Simulation summary

DFT-r2SCAN run on rock salt BaS (Fm-3m), +2% uniaxial strain along [110] finished: minimum optical phonon frequency ω_min at the Γ point (imaginary modes negative) = 140.1 cm^-1
DFT-PBEsol run on ordered Ge1.5Si1.5N4 (P31c), +1% biaxial strain in the (0001) plane finished: volume = 12 Å³/atom
PET-OMat-S (machine-learned potential) run on antifluorite Mg2Ge (Fm-3m) finished: polycrystalline shear modulus in the Voigt-Reuss-Hill approximation = 37.05 GPa, Young's modulus (Voigt–Reuss–Hill average) = 89.46 GPa, C11 = 103.9 GPa, C12 = 24.50 GPa, C44 = 35.39 GPa, ν_VRH = 0.207; vs experiment: shear modulus 46.9 GPa (single crystal, isotropic average of measured single-crystal elastic constants), C11 117.9 GPa, C12 23 GPa, C44 46.5 GPa (sound velocities)
r²SCAN+D3(BJ)-ATM run on GaSe, ultrathin sheet (remark: without LO-TO splitting) finished: highest optical phonon frequency at Γ = 311 cm^-1
DFT-PBEsol run on α-B (R-3m) finished: calculated band gap Eg = 1.3 eV; vs experiment: B (β, R-3m): band gap 1.53 eV (direct)
PBE+D3(BJ) run on V3S4Se2 (P-3m1) finished: enthalpy of formation = -0.9 eV/atom
rev-vdW-DF2 run on SnC (Imm2) finished: volume = 18 Å³/atom
PBE+D3(BJ) run on CrVS4 (P-6m2) finished: lattice constant a = 3.075 Å, lattice parameter c = 11.69 Å, ρ_calc = 4.012 g/cm3, mean nearest-neighbour distance = 2.310 Å, smallest first-neighbour distance of chromium = 2.293 Å, distance from chromium to the furthest atom in its first coordination sphere = 2.293 Å
rev-vdW-DF2 run on ZrN (P63/mmc) (remark: doubtful) finished: mean carrier speed at the Fermi energy = 4.584 10⁵ m/s
DFT-PBE run on LuTaO4 (P-4m2), at 20 GPa finished: volume = 10 Å³/atom; vs experiment: LuTaO4 (P2/c) at ambient pressure: volume 11.92 Å³/atom (diffraction)
SevenNet-0 (machine-learned potential) run on Pb2HfZrO6 (R3m) finished: enthalpy of formation = -2.5 eV/atom
DFT-PBEsol run on GeSi3C3Sn (P3m1), -0.75% biaxial strain in the (10-10) plane finished: volume = 14 Å³/atom
DFT-r2SCAN run on Sc2YN3 (Immm) finished: mh* (harmonic average over directions) = 0.365 m₀
MACE-MPA-0 (machine-learned potential) run on Li3Hg (Fm-3m), +0.8% biaxial strain in the (110) plane finished: volume = 18 Å³/atom; vs experiment: unstrained Li3Hg (Fm-3m): volume 17.65 Å³/atom (diffraction)
DFT-PBEsol run on Cd (Fm-3m) finished: ρ_calc = 9.030 g/cm3, mean nearest-neighbour distance = 3.081 Å, lattice constant a = 4.357 Å, mean distance between the cadmium site and the 12 closest atoms = 3.081 Å; vs experiment: Cd (hexagonal, P63/mmc): density 8.642 g/cm³ (293 K)
GLLB-SC run on CdZnSiTe4 (Aem2) finished: mh* (harmonic average over directions) = 0.337 m₀